compound; symmetry; case; method; result; measured
beta-NaFeO2-type lithium indium diselenide; -; -; HSE; calculated smallest valence-to-conduction band separation at the same k-point 2.66 eV; band gap 2.83 eV (300 K, UV-vis-NIR transmission)
Mn3GeN; Cmcm, no. 63; -; GGA-PBE; "density 7.37 g/cm3; energy above the convex hull of competing phases 28 meV atom⁻¹; E_coh 4.38 eV per atom; total DOS at the Fermi energy 0.73 per eV per atom"; -
InPaF6; R-3, no. 148; -; HSE06, on r²SCAN's cells; "pressure derivative of the HSE06 energy gap -342.8 meV per GPa; volume deformation potential aV of the HSE06 bandgap 5.78 eV"; -
Os3Ir2Cu; P-6m2, no. 187; -; r²SCAN; net spin moment 0.0 Bohr magnetons per atom; -
LaMo4O12; Im-3m; no spin; r²SCAN; "density 5.22 g/cm3; E_coh 5.94 eV per atom; total DOS at the Fermi energy 0.212 per eV per atom"; -
AgSbSe2; R-3m; -; HSE; calculated band-gap energy 0.2 eV; AgSbSe2 (Fm-3m): band gap 0.58 eV (298 K)
LiVAs; P4/nmm; -; GGA-PBEsol; net spin moment 0.0 Bohr magnetons per atom; -
GdRh5Cd3B; P2/m, no. 10; -; r²SCAN; mean atomic volume 16 Å3/atom; -
GdAuIn; P-62m, no. 189; -; r²SCAN; "elastic shear modulus 41 GPa; tensile modulus 107 GPa"; -
WMoRu2; Pmm2; -; r²SCAN; mean atomic volume 15 Å3/atom; -
Li2Mn13Ge5; R3m, no. 160; -; GGA-PBE; mean atomic volume 12 Å3/atom; -
Ba2OSe; P4/nmm, no. 129; -; HSE; calculated band-gap energy 3.0 eV; -